First-principles data

Q: What does PBEsol give for Ag(Cu) in Cu₂BaAs₂ [I4/mmm] (substituted fraction x = 1/10)?
A: The density of states within about 0.4 eV of the Fermi level is 0.416 states/eV per atom.

Task: estimate the PBE result for a (111) slab of nickel [Fm3̄m] (film thickness 4.1 Å).
Answer: density of states within about 0.2 eV of the Fermi level 1.931 states/eV per atom, spin polarisation near the Fermi level -81.24 % and largest spin moment on one atom 0.716 μB

Task: estimate the PBEsol result for a (110) slab of AlCoFe₂ [P4/mmm] (film thickness 3.9 Å).
Answer: density of states within about 0.2 eV of the Fermi level 0.976 states/eV per atom, spin polarisation near the Fermi level -48.92 % and largest spin moment on one atom 2.455 μB

Q: What does SevenNet-l3i5+D3(BJ) (machine-learned potential) give for a sheet of BiSbSe₃ [R3m] (2 ML)?
A: The cleavage energy is 0.41 J/m².

Task: estimate the LDA result for Zn(Mn) in manganese thiophosphate [C2/m] (substituted fraction x = 1/6).
Answer: net spin moment of the cell 4.999 μB and largest spin moment on one atom 4.072 μB

Task: estimate the PBEsol result for wurtzite aluminum monophosphide.
Answer: volume 20.4 Å³ per atom

Q: What does r2SCAN+D3(BJ) give for a sheet of InTeI [P2₁/c] (1 ML)?
A: The ionization potential is 6.07 eV.

Task: estimate the LDA result for Cuᵢ⁰ in zirconium(IV) telluride [P3̄m1] (periodic cell with 27 atoms).
Answer: density of states within about 0.4 eV of the Fermi level 0.358 states/eV per atom

Task: estimate the PBEsol result for a (110) slab of SnZrS₄ [Imma] (film thickness 10.3 Å).
Answer: ionization potential 6.20 eV

Task: estimate the HSE06 result for a sheet of Hf2TiS3Se3 [Cm] (1 layer).
Answer: computed smallest direct gap 1.068 eV

Q: What does PBE give for Zn(In) in InSc₃N₄ [Pmmm] (substituted fraction x = 1/4) (remark: doubtful)?
A: The net spin moment of the cell is 0.178 μB and the largest spin moment on one atom is 0.021 μB.

Task: estimate the PBE result for a (010) slab of TaTiSi₄ [Amm2] (film thickness 5.3 Å).
Answer: density of states within about 0.2 eV of the Fermi level 0.660 states/eV per atom

When MoS2 (P63/mmc) is measured, the electron affinity is 4 eV.
Task: estimate the LDA result for a sheet of 3R-MoS2 [R3m] (3 layers) (remark: doubtful).
Answer: electron affinity 4.42 eV

Experimentally, SrFCl (P4/nmm) has a = 4.129 Å (PbFCl type).
Task: estimate the PBE result for matlockite-type SrFCl [P4/nmm].
Answer: lattice constant a 4.166 Å, lattice constant c 7.057 Å, density 3.852 g/cm³, mean distance to the nearest neighbour 2.721 Å and shortest distance between two atoms 2.517 Å

Task: estimate the PBE result for a (112̄0) slab of In₂PAs [R3m] (film thickness 6.4 Å).
Answer: surface energy 0.54 J/m²

In the lab, CuI (F-43m) shows a volume of 29.08 Å³/atom (diffraction).
Task: estimate the PET-MAD-S 1.6+D3(BJ) (machine-learned potential) result for CuI [P4/nmm].
Answer: volume 25.9 Å³ per atom

Q: What does r2SCAN give for NiCuLa₄O₈ [Cmmm] (remark: doubtful: it includes the strain energy of another functional's geometry)?
A: The energy of mixing from La2CuO4 and La2NiO4 in the I4/mmm structure is 6.836 meV/atom.

Task: estimate the r2SCAN result for V(Hf)⁰ (site 1 of 4) in Hf₄N₃ [R3m] (28-site supercell, μ_Hf at the Hf-rich limit) (remark: doubtful: it includes the strain energy of another functional's geometry).
Answer: defect formation energy 2.94 eV

Task: estimate the r2SCAN result for Al(Co)⁰ in Al₄Cu₂CoIr [Cmm2] (32-atom cell, chemical potentials of the pure elements).
Answer: defect formation energy 2.97 eV

Measurements on bulk YNbO4 (monoclinic fergusonite, C2/c) find a band gap of 4.55 eV (powder, UV-vis diffuse reflectance).
Task: estimate the HSE06@PBE result for a (001) slab of yttrium orthoniobate [P2/c] (film thickness 5.3 Å).
Answer: computed smallest direct gap 6.078 eV

Task: estimate the rVV10 result for P(Si) (site 4 of 4) in SiSn [P1] (substituted fraction x = 1/16) (remark: doubtful).
Answer: density of states within about 0.4 eV of the Fermi level 0.163 states/eV per atom

Task: estimate the rev-vdW-DF2 result for Cl(S) in lead monosulfide [P6₃mc] (substituted fraction x = 1/18).
Answer: lattice constant a 4.126 Å, lattice constant c 7.382 Å, mean distance from the doped site to its 6 nearest neighbours 3.147 Å and change in volume per atom -0.051 %

Task: estimate the PBEsol result for Hf3MoN2 [C2].
Answer: density of states within about 0.4 eV of the Fermi level 0.527 states/eV per atom

Task: estimate the r2SCAN+rVV10 result for Ge₄SSe₃ [Pm].
Answer: lattice constant a 4.520 Å, lattice constant b 3.755 Å, lattice constant c 10.87 Å and β of the conventional cell 90.32 °